We ran DFT (PBEsol) on HfZr4Zn (space group P4/mmm) (-1.5% biaxial strain in the (100) plane) and found that its volume is 20.4 Å³/atom.

We ran HSE06+D3 on CSe$_2$ (space group P4$_2$/mnm, No. 136) and found that its volume is 35.6 Å³/atom.

We ran rVV10 on Si2H2Cl4 (space group P21/c) (at 4 GPa) and found that its volume is 18.3 Å³/atom.

We ran r2SCAN meta-GGA on hcp Cd (space group P6$_3$/mmc, No. 194) (at 3 GPa) (remark: doubtful: the k-mesh, or the interpolation on it, may be too coarse) and found that its volume is 20.5 Å³/atom. In the lab, Cd (P63/mmc) at ambient pressure shows a volume of 21.59 Å³/atom (diffraction).

We ran HISS on Ti6CrNi5 (space group Cmmm) and found that its volume is 13.3 Å³/atom.

When ordered MgS$_{0.625}$Se$_{0.25}$Te$_{0.125}$ (space group P3m1, No. 156) is calculated with PET-OMat-S (machine-learned potential), the volume is 25.3 Å³/atom.

We ran DFT (PBEsol) on ordered In$_{0.2}$Al$_{0.8}$As$_{0.8}$Sb$_{0.2}$ (space group I-4m2, No. 119) (+1.6% biaxial strain in the (001) plane) and found that its volume is 25.5 Å³/atom.

We ran DFT (PBEsol) on Pd9InSn2 (space group P4/mmm) and found that its volume is 15.7 Å³/atom.

When Sn$_8$Si$_7$C (space group R3m, No. 160) is calculated with BEEF-vdW, the volume is 26.8 Å³/atom.

We ran SevenNet-l3i5 (machine-learned potential) on Ca$_2$CdSb$_2$ (space group Cmc2$_1$, No. 36) and found that its volume is 30.1 Å³/atom. In experiments on Ca2CdSb2 (Pnma), the volume is 29.25 Å³/atom (120 K, diffraction).

We ran r2SCAN meta-GGA on LuYAl6 (space group P4/mmm) and found that its volume is 18.6 Å³/atom.

When n-decane (C$_{10}$H$_{22}$) (at 1.5 GPa) is calculated with r²SCAN+D3(BJ), the volume is 6.6 Å³/atom. Measurements on C10H22 (P-1) at ambient pressure find a volume of 7.93 Å³/atom (150 K, diffraction).

We ran DFT (PBEsol) on UCu2 (space group Cmcm) and found that its volume is 15.9 Å³/atom.

When Ti$_2$Co$_3$Ga (space group R-3m, No. 166) is calculated with DFT (PBEsol), the volume is 12.4 Å³/atom.

We ran HSE06 hybrid DFT on RePd12 (space group Im-3) and found that its volume is 15.4 Å³/atom.

We ran PET-MAD-S 1.6 (machine-learned potential) on Y$_6$N$_5$F (space group C2/m, No. 12) and found that its volume is 14.8 Å³/atom.

When Pb$_2$SnHg$_2$Se$_5$ (space group I4mm, No. 107) is calculated with PET-OMat-S (machine-learned potential), the volume is 27.5 Å³/atom.

We ran r2SCAN meta-GGA on YCd2Al2 (space group I4/mmm) and found that its volume is 21.6 Å³/atom.

We ran r2SCAN meta-GGA on LiH$_2$OCl (space group Pmma, No. 51) and found that its volume is 11.0 Å³/atom. As measured, LiH2OCl (Cmcm) has a volume of 11.26 Å³/atom (173 K, diffraction).

When Hf4Ru3Zn (space group P4/mmm) is calculated with r2SCAN meta-GGA, the volume is 17.1 Å³/atom.

We ran rVV10 on C$_6$H$_{18}$N$_8$O$_6$S$_2$ (space group P-1, No. 2) (remark: doubtful: the cell isn't fully relaxed) and found that its volume is 9.1 Å³/atom. Measurements on it find a volume of 9.19 Å³/atom (100 K, diffraction).

We ran BEEF-vdW on HfZrCoSi2 (space group I-4m2) and found that its volume is 16.7 Å³/atom.

We ran r2SCAN meta-GGA on ordered Mg$_{0.5}$Zn$_{0.5}$Se (space group R3m, No. 160) and found that its volume is 24.5 Å³/atom.

When YCo (space group P6$_3$/mmc, No. 194) is calculated with r2SCAN meta-GGA, the volume is 20.8 Å³/atom.